Simulation summary

RPBE+D3 predicts that griceite (lithium fluoride) has a static dielectric constant ε0 of 12.3. Measurements on LiF (Fm-3m) find a static permittivity of 9.3 (NaCl structure, single crystal, 298 K).
PBE+D3(BJ) gives monoclinic aluminium trichloride [C2/m] (at a pressure of 1 GPa) a static dielectric constant ε0 of 5.7.
DFT-PBEsol predicts that ScAl5N6 [C2/m] (-1% uniaxial strain along [010]) has a static dielectric constant ε0 of 23.1.
DFT-PBEsol gives CaSeO4 [Cmcm] a static dielectric constant ε0 of 8.1.
DFT-PBEsol predicts that 3C-SiC [F-43m] (+1.5% biaxial strain in the (001) plane) has a static dielectric constant ε0 of 10.5. When unstrained SiC (3C, F-43m) is measured, the static permittivity is 10.
DFT-PBEsol gives ceria (ceric oxide) (-0.5% (001) biaxial strain) (remark: doubtful: the differences between the cells may be largely numerical noise or rounding) a static dielectric constant ε0 of 28.5. As measured, unstrained CeO2 (Fm-3m) has a static permittivity of 23 (microwave dielectric resonator).
DFT-r2SCAN gives 2H-copper aluminum dioxide [P6_3/mmc] (-1.2% (0001) biaxial strain) a static dielectric constant ε0 of 9.1. In experiments on unstrained CuAlO2 (R-3m), the static permittivity is 5.5 (single crystal, along c, polarized infrared reflectance).
DFT-PBE gives In2GaAlO6 [P-6m2] a static dielectric constant ε0 of 11.9.
DFT-PBE gives trigonal Al2PAs [P3m1] (+3.6% (0001) biaxial strain) (remark: doubtful) a static dielectric constant ε0 of 11.6.
DFT-PBEsol predicts that chalcopyrite magnesium silicon nitride [I-42d] has a static dielectric constant ε0 of 9.0. Experimentally, MgSiN2 (Pna21) has a static permittivity of 9.5 (powder).
DFT-PBEsol gives wurtzite cadmium monosulfide [P6_3mc] (remark: doubtful) a static dielectric constant ε0 of 9.6. In the lab, it shows a static permittivity of 9.1.
DFT-PBEsol predicts that Cs2NaYCl6 [Fm-3m] has a static dielectric constant ε0 of 10.0.
DFT-PBEsol predicts that monoclinic BST 50/50 [Cm] (+1.5% (001) biaxial strain) (remark: doubtful) has a static dielectric constant ε0 of 79.8. As measured, unstrained Ba0.5Sr0.5TiO3 (alloy, cubic, Pm-3m) has a static permittivity of 1182 (ceramic, 298 K, at 1 kHz, submicron grains).
DFT-PBEsol gives tetragonal Al5P4As [I-4] a static dielectric constant ε0 of 10.7.
DFT-PBE predicts that rhombohedral BaTiO3 [R3m] (at 15 GPa) (remark: doubtful) has a static dielectric constant ε0 of 621.7. When BaTiO3 (trigonal perovskite, R3m) at ambient pressure is measured, the static permittivity is 500 (173 to 203 K, approximate, below 100 MHz).
DFT-PBEsol predicts that trigonal MgZn3Se4 [P3m1] has a static dielectric constant ε0 of 9.5.
DFT-PBEsol predicts that orthorhombic lithium indium disulfide has a static dielectric constant ε0 of 8.0.
DFT-PBEsol predicts that K3ClI2 [P-3m1] (+1.2% biaxial strain in the (11-20) plane) has a static dielectric constant ε0 of 5.8.
DFT-PBEsol predicts that HfO2 [Pbcn] has a static dielectric constant ε0 of 23.0. Experimentally, HfO2 (phase not stated) has a static permittivity of 25 (gate dielectric).
DFT-PBE predicts that alpha-quartz germanium(IV) oxide [P3_221] (+2.4% (0001) biaxial strain) has a static dielectric constant ε0 of 6.3. In the lab, unstrained GeO2 (phase not stated) shows a static permittivity of 7.44 (in the basal plane, 298 K, infrared).
DFT-PBEsol predicts that rhombohedral InGa3AlP5 [R3m] (remark: doubtful) has a static dielectric constant ε0 of 12.5.
DFT-PBEsol predicts that monoclinic Al8P3As5 [Pm] (uniaxial strain ∥ [001]: -1.2%) (remark: doubtful) has a static dielectric constant ε0 of 11.1.
DFT-PBEsol gives tetragonal Mg2SSe [P-4m2] (-1% (001) biaxial strain) a static dielectric constant ε0 of 7.0.
DFT-PBEsol predicts that zinc-blende ZnS (at a pressure of 3 GPa) has a static dielectric constant ε0 of 8.6. In the lab, ZnS (cubic (-43m), F-43m) at ambient pressure shows a static permittivity of 8.37.